First-principles data

Calculations on Ni<sub>5</sub>RuTa<sub>2</sub> [Cmmm] with r2SCAN+rVV10 yield an enthalpy of formation of -0.32 eV/atom. With PET-OMat-S (machine-learned potential), we obtain for Al<sub>6</sub>Co<sub>4</sub>NiRh [Imm2] an enthalpy of formation of -0.67 eV/atom. Calculations on cubic Nb<sub>3</sub>Sn with r2SCAN+rVV10 yield an enthalpy of formation of -0.25 eV/atom. When NbSn0.3333 (alloy, Pm-3n) is measured, the formation enthalpy is -21.59 kJ/mol (298 K, Knudsen effusion mass spectrometry at high temperature). With DFT (r2SCAN), we obtain for GdNbO4 [I41/amd] an enthalpy of formation of -3.36 eV/atom.